Simulation summary

Within r2SCAN, OsSrO2N in Ima2 is found to have a total magnetic moment per atom of 0.00 μB/atom.

Within r2SCAN, Bi2SiO5 in C2/c is found to have a ΔEf of -1.93 eV atom⁻¹.

Within r2SCAN, of the electrons alone, NaHP2O6 in Cc is found to have a refractive index of 1.474 and a birefringence δ of 0.093.

Within HSE06, PtZnO3 in R-3 is found to have a theoretical direct band gap of 3.50 eV.

TiNa4S4 in P-421c was studied in r2SCAN+rVV10, where its ΔEf equals -1.44 eV atom⁻¹.

Within r2SCAN, U9B2N9 in P3m1 is found to have a calculated density of 13.43 g cm⁻³, an energy relative to competing phases of 124 meV atom⁻¹, a cohesive energy of the solid of 6.54 eV atom⁻¹ and an electronic DOS g(EF) of 0.93 per eV per atom.

Within r2SCAN, InAg2Lu2 in P4/mbm is found to have a volume per atom of 22.5 Å³/atom.

PbLa2CuO6 in P21/c was studied in r2SCAN, where its volume per atom equals 13.8 Å³/atom.

Within r2SCAN, Na2BiO3 in C2 is found to have a calculated density of 6.09 g cm⁻³, an energy relative to competing phases of 20 meV atom⁻¹ and a cohesive energy of the solid of 3.66 eV atom⁻¹.

Within r2SCAN, RbCuCl2 in Pa-3 is found to have a ΔEf of -1.39 eV atom⁻¹.

Within r2SCAN, HgTlF3 in Cmcm is found to have a total magnetic moment per atom of 0.00 μB/atom.

BaCuScSe3 in P21/m was studied in an optimally tuned hybrid (PBE-based), where its SR exact-exchange weight from optimal tuning equals 33.7 % and its spread of the Wannier function used for tuning equals 2.49 Å².

Co2K2O5 in C2/m was studied in r2SCAN+rVV10, where its largest local moment equals 2.63 μB, its magnetization equals 0.00 T and its energy advantage of parallel spin alignment over the best alternative arrangement equals -526 meV per magnetic atom.

SnSbAsTe in R3m was studied in rev-vdW-DF2, where its volume per atom equals 29.1 Å³/atom.

Hf3GeC2 in P63/mmc was studied in r2SCAN, where its volume per atom equals 14.7 Å³/atom.

Within r2SCANh, CsLu3O5 in Pnma is found to have a theoretical direct band gap of 4.97 eV, a calculated density of 8.25 g cm⁻³ and an energy relative to competing phases of -4 meV atom⁻¹.

Within PBE, Zr5Mg2O12 in P1 (no spin) is found to have a calculated density of 5.10 g cm⁻³ and a cohesive energy of the solid of 6.99 eV atom⁻¹.

Within r2SCAN+U, NiBi2O6 in P42/mnm is found to have a largest local moment of 1.69 μB, a magnetization of 0.00 T and an energy advantage of parallel spin alignment over the best alternative arrangement of -12 meV per magnetic atom.

Within PBE, proustite silver thioarsenite is found to have a volume per atom of 22.9 Å³/atom. Experiment gives it a volume of 20.98 Å³/atom (diffraction).

Within r2SCAN+rVV10, MnCs4S4 in Immm is found to have a largest local moment of 4.13 μB, a magnetization of 0.00 T and an energy advantage of parallel spin alignment over the best alternative arrangement of -125 meV per magnetic atom.

Within r2SCANh, calcium metagermanate in C2/c is found to have a ΔEf of -2.53 eV atom⁻¹. As measured, CaGeO3 (P-1) has a formation enthalpy of -1280 kJ/mol (298 K, thermochemical tables).

ReV2O6Cl2 in P-3m1 was studied in r2SCAN+rVV10, where its largest local moment equals 0.56 μB, its magnetization equals 0.00 T, its magnitude of the spin polarization at the Fermi level equals 0.0 % and its energy advantage of parallel spin alignment over the best alternative arrangement equals -63 meV per magnetic atom.

Within DD-r2SCANH with spin-orbit coupling, BaHfP2O8 in C2/m is found to have a theoretical bandgap energy of 8.92 eV.

Pb4AuFr3 in P-4m2 was studied in r2SCAN+rVV10, where its calculated density equals 7.63 g cm⁻³.